Simulation summary

We ran LDA on Cd1 Mg3 S2 Te3 Zn1 in No. 8 (-2.4% biaxial strain parallel to (001)) and found that its volume is 26.5 Å³ per atom.

In experiments on LiIO3 (P63), the volume is 13.44 Å³/atom (diffraction). We ran r2SCAN on α-lithium iodate and found that its volume is 13.2 Å³ per atom.

We ran r2SCAN+D4 on Al1 Au1 S2 in No. 49 and found that its volume is 22.3 Å³ per atom.

When Ag3 Au1 in No. 139 (-3% biaxial strain parallel to (001)) is calculated with r2SCAN+D3(BJ)-ATM, the volume is 16.8 Å³ per atom.

When Ca1 Cl4 Pb1 in No. 123 is calculated with r2SCAN-L, the volume is 26.5 Å³ per atom.

When Hf2 Ni1 V3 in No. 166 is calculated with r2SCAN+rVV10, the volume is 15.4 Å³ per atom.

Experiment gives unstrained CuAlS2 (I-42d) a volume of 18.38 Å³/atom (diffraction). When chalcopyrite copper aluminium disulphide (+3% biaxial strain parallel to (110)) is calculated with PET-OMAD-S (machine-learned potential), the volume is 18.7 Å³ per atom.

In the lab, LiZnN (F-43m) shows a volume of 9.67 Å³/atom (diffraction). We ran rVV10 on lithium zinc nitride (LiZnN) in No. 216 and found that its volume is 10.1 Å³ per atom.

When Al1 Mg1 Se1 Te3 Tl1 in No. 1 is calculated with TM, the volume is 31.6 Å³ per atom.

We ran SOGGA on CoN in F-43m and found that its volume is 9.2 Å³ per atom.

When ZrSnO4 in I41md is calculated with r2SCAN, the volume is 12.6 Å³ per atom.

We ran PET-OMAD-S (machine-learned potential) on Bi2 S6 Sb1 Sc1 in No. 1 (under uniaxial strain of +2.4% in the [001] direction) and found that its volume is 25.6 Å³ per atom.